formula; symmetry; case; functional; remark; result; measured
LiMg₃Ga₃; C2/m; (010) surface plane; r2SCAN; -; work function 3.89 eV; -
γ-P3N5; Imm2; -; r2SCAN; -; bulk modulus 146 GPa; bulk modulus 116 GPa (powder, synchrotron XRD in a diamond anvil cell to 32.6 GPa)
monoclinic iron(III) arsenate; P2₁/c; -; r2SCAN; -; formation energy -1.46 eV per atom; formation enthalpy -1.553 eV/atom (298.15 K, calorimetry)
FeV3(PO4)6; R3; -; r2SCAN+U; -; bulk modulus 63 GPa; -
schafarzikite-type NiSb₂O₄; -; -; HSE06; -; "highest vibration at Γ, without the longitudinal shift, in HSE06 756 cm⁻¹; strength of the strongest infrared line in HSE06 1447 km/mol per formula unit; strength per volume of all the infrared lines in HSE06 46.29 km/mol per Å³; share of the strongest infrared line in the strength of all, in HSE06 29 %; frequency of the strongest infrared line in HSE06 584 cm⁻¹"; -
double perovskite Ba₂YSbO₆; -; -; HSE06; -; calculated least direct gap 5.73 eV; -
WMo₂; Fmmm; -; r2SCAN, for the best-conducting or the mean polarisation; above a zero of ε1 at 1.50 eV that is too damped to count; energy of the lowest plasmon for the best-conducting or the mean polarisation 10.91 eV; -
V₃Re₂Ge; P6₃/mmc; -; r2SCAN; -; "shear modulus 119 GPa; Young's modulus 310 GPa"; -
Ag2HgSnTe4; I-4; -; r2SCAN with the gap of HSE06, with independent particles; -; "film's extinction coefficient k at 365 nm 1.20; film's refractive index n at 365 nm 2.79"; -
Bi4O4Se3; Cm; (100) surface; r2SCAN; may be polar; surface energy 0.45 J/m²; -
chalcopyrite AgAlSe2; I-42d; temperature: 300; Boltzmann equation in the hybrid HSE06; -; "mean lattice thermal conductivity at 300 K by the Boltzmann equation in HSE06 1.14 W/(m K); lattice thermal conductivity in its worst direction at 300 K by the Boltzmann equation in HSE06 1.02 W/(m K); ratio of the best direction's lattice thermal conductivity to the worst's at 300 K by the Boltzmann equation in HSE06 1.17; mean width of the phonons, as a share of their frequency, at 300 K by the Boltzmann equation in HSE06 3.94 %; share of the lattice thermal conductivity that is tunnelling between modes at 300 K by the Boltzmann equation in HSE06 10.30 %"; -
CdBiAs; P1; -; r2SCAN, with independent particles; -; "film's extinction coefficient k at 193 nm 1.95; film's refractive index n at 193 nm 0.83"; -
cubic antiperovskite Sr₃BiN; -; -; HSE06; -; calculated band gap 0.92 eV; band gap 0.89 eV (powder, diffuse reflectance)
Rb2AlH2F3; Cmmm; (111) surface; r2SCAN; -; surface energy 0.29 J/m²; -
Cu₃TaTe₄ (copper tantalum telluride); P4̄3m; gap: own, wavelength: 589, thickness: 500; r2SCAN; -; "calculated height of the onset of absorption above the band gap 0.59 eV; calculated Kane energy of the transition across the least direct gap 0.00 eV; refractive index at 589 nm 3.56; birefringence at 589 nm 0.000"; -
Dy₂MnPdO₆; P2₁/c; -; r2SCANh; -; density 8.52 g/cm³; -
Na₂SeO₄ (disodium selenate); Fddd; -; r2SCAN, on the structure from HSE06; -; electronic permittivity in r2SCAN 2.34; -
CaV₂O₆ (calcium metavanadate); C2/m; -; Boltzmann equation in r2SCAN; -; "share of the lattice thermal conductivity that is tunnelling between modes at 300 K by the Boltzmann equation in r2SCAN 10.70 %; ratio of the best direction's lattice thermal conductivity to the worst's at 300 K by the Boltzmann equation in r2SCAN 3.55; lattice thermal conductivity in r2SCAN at 300 K in the worst direction 1.91 W/(m K); mean width of the phonons, as a share of their frequency, at 300 K by the Boltzmann equation in r2SCAN 3.77 %; mean lattice thermal conductivity at 300 K by the Boltzmann equation in r2SCAN 4.08 W/(m K)"; -
ThRhCd₂; Cmcm; (170) surface plane; r2SCAN; -; surface energy 1.22 J/m²; -
Sc₃SnN₂; P6₃/mmc; (101̄2) surface plane; r2SCAN; -; surface energy 1.48 J/m²; -
Nd₃InS₆; Pnnm; (110) surface plane; r2SCAN+rVV10; -; surface energy 0.91 J/m²; -
KLiGeF6; P312; -; r2SCAN+rVV10; -; "shear modulus 17 GPa; Young's modulus 44 GPa"; -
L21 Ni₂VAl; -; (211) surface plane, treated as non-magnetic; r2SCAN; -; surface energy 2.38 J/m²; -
YSc(BO₃)₂; R3̄; -; r2SCAN+rVV10; -; volume 10.8 Å³ per atom; -